Calculated properties

Crystal  Symmetry  System  Method  Remark  Calculated band gap [eV]  measured
Na2ThPbSeS3  Pm  -  r2SCANh+SOC  -  2.5  -
Mg-Ti-Rh-In compound MgTiRhIn  F-43m  -  mTASK  -  0.9  -
Ta-Nb-Ni-Pd compound Ta2Nb2NiPd  P4mm  -  PBEsol  -  0.0  -
magnesium yttrium scandium arsenide MgY2ScAs  P4/mmm  -  r2SCAN  -  0.0  -
boron monoselenide (BSe)  R-3m  under biaxial strain of -2% in the (0001) plane  rev-vdW-DF2  -  2.0  -
Ge2Si  I4/mcm  -  HSE06  -  0.0  -
discandium trisulfide (Sc2S3)  C2/m  -1.5% strain applied along the [010] axis  WC  -  1.0  unstrained Sc2S3 (Fddd): band gap 2.53 eV (powder, diffuse reflection spectroscopy)
Nb-V-W compound NbVW  P-3m1  under +3.6% shear between [0001] and [1-100]  HISS  doubtful: it relaxed to a cell whose proportions differ from the given one's by over 8%  0.0  -